Computed values

When wurtzite BP is calculated with PBEsol+D3(BJ), the calculated E<sub>g</sub> is 0.73 eV. In the lab, BP (F-43m) shows a band gap of 2.0 eV (298 K).
When zinc-blende CdTe [F-43m] (-1.5% biaxial strain in the (110) plane) is calculated with PBEsol+D3, the calculated E<sub>g</sub> is 0.58 eV. In the lab, unstrained CdTe (F-43m) shows a band gap of 1.51 eV (single crystal, 300 K, optical absorption).
When CdZn<sub>2</sub>S<sub>3</sub> [I-4m2] is calculated with GLLB-SC, the calculated E<sub>g</sub> is 3.05 eV.
When TiGa<sub>2</sub> [I4/mmm] is calculated with DFT-PBE, the density of states within about 0.2 eV of the Fermi energy is 0.567 states/eV per atom and the mean Fermi velocity ⟨v<sub>F</sub>⟩ is 4.428 10⁵ m/s.
We ran DFT-PBEsol on Rb<sub>3</sub>TaO<sub>8</sub> [I-42m] and found that its V/N is 16.5 Å^3/atom. In the lab, it shows a volume of 16.76 Å³/atom (diffraction).
When K3NaBr4 [Pm-3m] is calculated with DFT-PBEsol, the Voigt–Reuss–Hill shear modulus is 8.69 GPa, the E<sub>Hill</sub> is 22.20 GPa, the frequency of the highest optical mode at Γ in the computed cell is 139.1 cm^-1, the enthalpy of mixing ΔH<sub>mix</sub> from the Fm-3m end members NaBr and KBr is 24.73 meV atom⁻¹, the VRH Poisson's ratio is 0.277 and the longitudinal acoustic velocity (polycrystalline average) is 3.133 km s⁻¹.
When rocksalt CaS (+2% uniaxial strain along [001]) is calculated with PBE0@PBE, the calculated E<sub>g</sub> is 4.21 eV. Measurements on unstrained CaS (NaCl type, Fm-3m) find a band gap of 4.43 eV (single crystal, 2 K, indirect, X conduction band to Gamma valence band).
When rocksalt PbTe is calculated with DFT (LDA) (remark: without LO-TO splitting), the top zone-centre optical mode is 46 cm^-1. Experimentally, it has a highest zone-centre phonon of 18 cm⁻¹ (rock salt, 5 K, optical spectroscopy).
When B<sub>2</sub>NAs [P-4m2] (+1% biaxial strain in the (100) plane) is calculated with PBE+D3(BJ), the E(ε) − E(0) is 2.861 meV atom⁻¹ and the average in-plane stress (σ<sub>xx</sub> + σ<sub>yy</sub>)/2 (tensile > 0) is 5.017 GPa.
When C15 TaV<sub>2</sub> [Fd-3m] is calculated with PET-MAD-S 1.6 (machine-learned potential), the Voigt–Reuss–Hill shear modulus is 78.61 GPa, the E<sub>Hill</sub> is 204.5 GPa, the elastic stiffness constant C<sub>11</sub> is 293.1 GPa, the elastic stiffness constant C<sub>12</sub> is 110.1 GPa, the elastic stiffness constant C<sub>44</sub> is 71.02 GPa and the VRH Poisson's ratio is 0.301. Experiment gives it a shear modulus of 47.8 GPa (10 K, resonant ultrasound spectroscopy) and a Poisson's ratio of 0.375 (300 K, resonant ultrasound spectroscopy). Experiment gives TaV2 (alloy, Im-3m) a Young's modulus of 143.8 GPa (295 K, resonant ultrasound spectroscopy).
We ran DFT-PBEsol on Os [P63/mmc] (remark: without LO-TO splitting) and found that its top zone-centre optical mode is 223 cm^-1.
We ran EAM (force field) on Ti<sub>3</sub>Ta<sub>3</sub>Al<sub>2</sub> [R32] (remark: without LO-TO splitting) and found that its top zone-centre optical mode is 313 cm^-1.
When MgCdSe<sub>2</sub> [P3m1] is calculated with HSE06@PBE, the calculated E<sub>g</sub> is 2.14 eV.
When ZnSe is calculated with PBEsol+SOC, the calculated E<sub>g</sub> is 1.10 eV. When it is measured, the band gap is 2.67 eV (zincblende).
We ran DFT-PBEsol on hcp Hf and found that its bulk resistivity at room temperature is 29.7 μΩ-cm. When it is measured, the resistivity is 30 μΩ cm (α hcp).
When fluorite-type CoSi2 [Fm-3m] (+2% uniaxial strain along [110]) is calculated with PET-MAD-S 1.6 (machine-learned potential), the V/N is 12.6 Å^3/atom. Measurements on unstrained CoSi2 (Fm-3m) find a volume of 12.87 Å³/atom (diffraction).